Calculated properties

Formula  Symmetry  Theory  Result  lab value
B2 RuTi  -  r2SCAN  formation energy per atom -0.84 eV/atom  formation enthalpy -154 kJ/mol, or -0.798 eV per atom (by calorimetry)
tetragonal Cu6CsP2  P4/mmm  PBE  formation energy per atom -0.15 eV/atom  -
Ga2S3  Imm2  PBEsol  ε(0) 10.0  Ga2S3 (γ, F-43m): static permittivity 7.5 (298 K, infrared reflectivity)
tetragonal RuAcSi  P4/nmm  r2SCAN  density ρ 8.27 g/cm3; E_coh per atom 5.60 eV/atom; electronic density of states at the Fermi level N(E_F) 0.625 per eV per atom  -